Calculated properties

At the DFT-PBE level, Al2CS (space group R3m) (+2% uniaxial strain along [11-20], other dimensions held) (remark: without LO-TO splitting) shows an ω$_{max}$(Γ) of 712 cm-1.

At the EAM (force field) level, CuAl$_3$ (space group P4/mmm) shows an average volume per atom of 15.5 A^3/atom.

At the GLLB-SC level, Al4P3As (space group Amm2) (+2% biaxial strain in the (001) plane, other dimensions held) shows a hole effective mass (harmonic mean over directions) of 0.346 m_e.

According to PBE+D3(BJ), 1T-HfSe$_2$ (space group P$\bar{3}$m1) (+1.5% biaxial strain in the (0001) plane) has a lattice parameter along the a axis of 3.771 Å, a length of lattice vector c of 6.030 Å, a ρ of 7.521 g cm⁻³, a mean nearest-neighbour (NN) spacing of 2.681 Å, a shortest bond length from Se to its first coordination sphere of 2.681 Å and a longest Se–X distance (X = first-shell neighbor) of 2.681 Å. In experiments on unstrained HfSe2 (P-3m1), a = 3.742, c = 6.16 Å and the density is 7.46 g/cm³.

At the DFT (LDA) level, Sb$_3$As (space group R$\bar{3}$m) (-1.5% biaxial strain in the (0001) plane) (remark: without LO-TO splitting) shows an ω$_{max}$(Γ) of 170 cm-1.

According to GLLB-SC, Ta$_2$O$_5$ (space group Cmmm) (+2.4% biaxial strain in the (010) plane) (remark: doubtful) has a hole effective mass (harmonic mean over directions) of 2.143 m_e.

According to DFT-PBE, B20 RuGe (space group P2$_1$3) (remark: doubtful: the gap is so narrow that the bands may be crossed or inverted) has a calculated min. direct gap of 0.233 eV. In experiments on it, the band gap is 0.15 eV (B20 cubic, ceramic, electrical resistivity).

According to PBE+D3, Cs$_2$SnCdI$_6$ (space group P4/m) (on the lattice of Cs2SnGeI6) has a calculated bandgap of 0.61 eV.

According to r2SCAN+D3(BJ), AuBiF4 (space group Cmmm) has an average volume per atom of 18.6 A^3/atom.

At the r2SCAN+rVV10 level, MnFeSeTe (space group Pmm2) shows a D(E) averaged from about 0.2 eV below to about 0.2 eV above E$_F$ of 0.546 states/eV per atom, a mean magnitude of the group velocity on the Fermi surface of 3.490 10⁵ m/s, a spin polarisation in the vicinity of the Fermi level of 2.63 % and a maximum local spin moment of 2.866 Bohr magnetons.

According to DFT-PBE, TaMnPtAl (space group F$\bar{4}$3m) has a D(E) averaged from about 0.2 eV below to about 0.2 eV above E$_F$ of 0.731 states/eV per atom, a mean magnitude of the group velocity on the Fermi surface of 2.547 10⁵ m/s, a spin polarisation in the vicinity of the Fermi level of 43.58 % and a maximum local spin moment of 0.679 Bohr magnetons.

According to SevenNet-0 (machine-learned potential), GeSb$_2$S$_4$ (space group I$\bar{4}$m2) has an E$_f$ of -0.14 eV/atom.

At the PBE+U level, kosmochlor (NaCrSi$_2$O$_6$) shows a magnetic moment of 0.30 μB per atom.

According to SevenNet-l3i5 (machine-learned potential), RuRh$_3$Co$_2$ (space group C2/m) has a wavenumber of the lowest-lying optical phonon at the Brillouin zone centre (negative if imaginary) of -29.58 cm-1.

At the PBEsol+D3(BJ) level, In$_4$Se$_3$S (space group P3m1) shows a hole effective mass (harmonic mean over directions) of 0.154 m_e.

At the DFT-PBEsol level, KCNTe (space group Pbcm) (remark: without LO-TO splitting) shows an ω$_{max}$(Γ) of 2037 cm-1.

According to DFT-PBE, Dy$_2$Ni$_2$Si (space group Fdd2) has an E$_f$ of -0.65 eV/atom.

At the DFT-PBEsol level, TaNbAsP (space group Pmm2) (+1.6% uniaxial strain along [010]) shows a longest P–X distance (X = first-shell neighbor) of 2.557 Å and a mean transverse normal strain of -0.568 %.

According to DFT-PBEsol, CoNi$_2$Cu$_2$ (space group I4/mmm) has a lattice parameter along the a axis of 2.450 Å, a length of lattice vector c of 17.90 Å, a ρ of 9.379 g cm⁻³ and a mean nearest-neighbour (NN) spacing of 2.440 Å.

At the DFT-PBEsol level, LiCuBr$_2$ (space group Pmn2$_1$) (on the lattice of LiCuCl2) shows a wavenumber of the lowest-lying optical phonon at the Brillouin zone centre (negative if imaginary) of 15.60 cm-1 and an average high-frequency dielectric constant of 5.003.

According to AM05, a sheet of BiSb$_3$S$_6$ has an electron affinity of 5.05 eV.

At the MACE-MPA-0 (machine-learned potential) level, BeCdZnS$_3$ (space group P3m1) shows a bulk elastic modulus of 63 GPa.

At the SevenNet-0 (machine-learned potential) level, rhombohedral Sb (space group R$\bar{3}$m) (-2% biaxial strain in the (0001) plane) shows a ΔE vs. the undeformed cell of 4.959 meV per atom and an average in-plane stress (σ$_{xx}$ + σ$_{yy}$)/2 (tensile > 0) of -1.275 GPa.

At the B3LYP level, In$_3$PSb$_2$ (space group I$\bar{4}$m2) (+1% biaxial strain in the (001) plane) shows a calculated min. direct gap of 0.277 eV.